According to PBE, rhombohedral VNb2TaC4 [#160] has a lattice constant a of 3.125 Å, a lattice constant c of 30.38 Å, a density of 9.031 g/cm³, a mean distance to the nearest neighbour of 2.191 Å, a shortest distance from V to its first shell of neighbours of 2.136 Å and a longest distance from V to its first shell of neighbours of 2.153 Å.

At the PBE+U level, hexagonal CsNiZn3F9 [#188] shows a lattice constant a of 7.467 Å and a lattice constant c of 11.08 Å.

According to PBE+U, monoclinic K2VCrF8 [#13] has a lattice constant a of 7.608 Å, a lattice constant b of 6.301 Å, a lattice constant c of 10.77 Å and a β of the conventional cell of 134.9 °.

At the PBEsol level, orthorhombic In2GaP3 [#44] shows a lattice constant a of 4.044 Å, a lattice constant b of 12.15 Å, a lattice constant c of 5.741 Å, a density of 4.619 g/cm³ and a mean distance to the nearest neighbour of 2.420 Å.

According to r2SCAN, cubic lanthanum hexaboride (LaB6) [#221] (-2% biaxial strain parallel to (111)) has a lattice constant a of 4.119 Å, a density of 4.846 g/cm³, a mean distance to the nearest neighbour of 1.838 Å, a shortest distance from La to its first shell of neighbours of 2.993 Å, a longest distance from La to its first shell of neighbours of 3.103 Å and a strain normal to the (111) plane of 1.572 %. In experiments on unstrained LaB6 (Pm-3m), a = 4.157 Å (single crystal, possible B vacancies, X-ray diffraction). In experiments on unstrained LaB6 (cubic, Pm-3m), the density is 4.76 g/cm³ (298 K).

According to PBE, V5Ga2Sn [Fmmm] has a lattice constant a of 4.825 Å, a lattice constant b of 13.95 Å and a lattice constant c of 14.16 Å.

At the PBEsol level, orthorhombic IrNiGeSi [#26] (under uniaxial strain of -1% in the [010] direction) shows a lattice constant a of 3.455 Å, a lattice constant b of 5.856 Å, a lattice constant c of 5.405 Å, a density of 10.68 g/cm³, a mean distance to the nearest neighbour of 2.352 Å and a shortest distance from Ge to its first shell of neighbours of 2.342 Å.

At the PBEsol level, Y2Sc2InN5 [I4/mmm] (-1.6% biaxial strain in the (001) plane) shows a lattice constant a of 3.272 Å, a lattice constant c of 23.43 Å, a density of 5.994 g/cm³, a mean distance to the nearest neighbour of 2.285 Å, a shortest distance from Y to its first shell of neighbours of 2.314 Å and a longest distance from Y to its first shell of neighbours of 2.539 Å.

According to PBE+D3(BJ), hexagonal AlB5N6 [#189] has a lattice constant a of 4.527 Å, a lattice constant c of 6.555 Å, a density of 2.357 g/cm³ and a mean distance to the nearest neighbour of 1.486 Å.

At the PBE level, rhombohedral CdZn2In2O6 [#160] shows a lattice constant a of 3.493 Å, a lattice constant c of 43.67 Å, a density of 6.142 g/cm³ and a mean distance to the nearest neighbour of 2.067 Å.

According to r2SCAN+D3(BJ), alpha-Bi2SeO5 (-4.5% biaxial strain parallel to (100)) has a lattice constant a of 11.83 Å, a lattice constant b of 15.54 Å, a lattice constant c of 5.236 Å, a density of 7.962 g/cm³, a mean distance to the nearest neighbour of 1.919 Å and a shortest distance from O to its first shell of neighbours of 1.704 Å. Measurements on Bi2SeO5 (Aem2) find a = 11.425, b = 16.244, c = 5.487 Å (293 K, diffraction, on the paper's own axes).

According to PBEsol, rhombohedral CdCrTe2 [#160] has a lattice constant a of 4.449 Å, a lattice constant c of 21.81 Å, a density of 5.591 g/cm³ and a mean distance to the nearest neighbour of 2.694 Å.

At the PBEsol level, CuInO3 [R3m] (-0.8% uniaxial strain along [0001]) shows a lattice constant a of 3.410 Å, a lattice constant c of 16.83 Å, a density of 6.652 g/cm³, a mean distance to the nearest neighbour of 1.936 Å, a shortest distance from In to its first shell of neighbours of 2.154 Å and a longest distance from In to its first shell of neighbours of 2.224 Å.

According to rev-vdW-DF2, rhombohedral GeGa2S4 [#166] (P = 4 GPa) has a lattice constant a of 3.570 Å, a lattice constant c of 34.02 Å, a density of 4.516 g/cm³, a mean distance to the nearest neighbour of 2.448 Å, a shortest distance from S to its first shell of neighbours of 2.346 Å and a longest distance from S to its first shell of neighbours of 2.655 Å.

According to PBE, rutile magnesium fluoride (+1.6% biaxial strain parallel to (001)) has a lattice constant a of 4.759 Å, a lattice constant c of 3.056 Å, a density of 2.989 g/cm³, a mean distance to the nearest neighbour of 2.020 Å, a shortest distance from Mg to its first shell of neighbours of 2.020 Å and a longest distance from Mg to its first shell of neighbours of 2.044 Å. Measurements on unstrained MgF2 (sellaite, P42/mnm) find a density of 3.15 g/cm³ (298 K). Measurements on unstrained MgF2 (tetragonal, P42/mnm) find a = 4.621 Å.

According to PBEsol, orthorhombic ordered Hf0.5Ti1.5N [#38] (+0.5% biaxial strain parallel to (010)) has a lattice constant a of 3.080 Å, a lattice constant b of 6.932 Å, a lattice constant c of 7.246 Å, a density of 7.515 g/cm³, a mean distance to the nearest neighbour of 2.095 Å and a shortest distance from N to its first shell of neighbours of 2.076 Å.

According to PBEsol, orthorhombic manganese selenate (MnSeO4) [#63] (remark: not the ground state) has a lattice constant a of 5.560 Å, a lattice constant b of 8.350 Å, a lattice constant c of 6.729 Å, a density of 4.207 g/cm³ and a mean distance to the nearest neighbour of 1.729 Å. Experimentally, it has a density of 4.175 g/cm³ (α, NiSO4 type, X-ray density).

According to r2SCAN, tetragonal WNi [#123] (+1.6% biaxial strain parallel to (001)) has a lattice constant a of 2.696 Å, a lattice constant c of 3.664 Å, a density of 15.12 g/cm³, a mean distance to the nearest neighbour of 2.644 Å, a shortest distance from Ni to its first shell of neighbours of 2.644 Å and a longest distance from Ni to its first shell of neighbours of 2.696 Å.

At the PBE level, monoclinic PtPdAu2 [#10] (under uniaxial strain of +0.5% in the [001] direction) shows a lattice constant a of 4.958 Å, a lattice constant b of 2.860 Å, a lattice constant c of 4.989 Å, a density of 17.35 g/cm³, a mean distance to the nearest neighbour of 2.859 Å and a shortest distance from Pt to its first shell of neighbours of 2.859 Å.

According to PBEsol, Zr6Al2CO [C2/m] (+1.2% biaxial strain in the (001) plane) has a lattice constant a of 11.54 Å, a lattice constant b of 3.410 Å, a lattice constant c of 8.914 Å, a density of 5.961 g/cm³, a mean distance to the nearest neighbour of 2.400 Å and a shortest distance from C to its first shell of neighbours of 2.270 Å.

At the PBE level, monoclinic PdCrO2 [#12] (-1.5% biaxial strain parallel to (010)) shows a lattice constant a of 4.928 Å, a lattice constant b of 3.015 Å, a lattice constant c of 6.225 Å, a density of 7.070 g/cm³, a mean distance to the nearest neighbour of 1.972 Å and a shortest distance from Pd to its first shell of neighbours of 2.000 Å.

According to PBE, monoclinic ordered Sc0.75In0.25N [#12] (42% unlike-species pairs, C2/m ordering) has a lattice constant a of 10.68 Å, a lattice constant b of 3.239 Å, a lattice constant c of 5.592 Å, a density of 5.326 g/cm³ and a mean distance to the nearest neighbour of 2.244 Å.

At the PBEsol level, tetragonal Ni2InBi [#99] (P = 12 GPa) shows a lattice constant a of 3.471 Å, a lattice constant c of 5.247 Å, a density of 11.59 g/cm³, a mean distance to the nearest neighbour of 2.480 Å, a shortest distance from Bi to its first shell of neighbours of 2.513 Å and a longest distance from Bi to its first shell of neighbours of 2.734 Å.

According to PBEsol, L12 Pd3Sn (under uniaxial strain of +1% in the [111] direction) has a lattice constant a of 3.982 Å, a density of 11.52 g/cm³, a mean distance to the nearest neighbour of 2.803 Å, a shortest distance from Pd to its first shell of neighbours of 2.803 Å, a longest distance from Pd to its first shell of neighbours of 2.828 Å and a mean transverse strain of -0.286 %. Experimentally, unstrained Pd3Sn (cubic (fcc), Pm-3m) has a = 3.97 Å.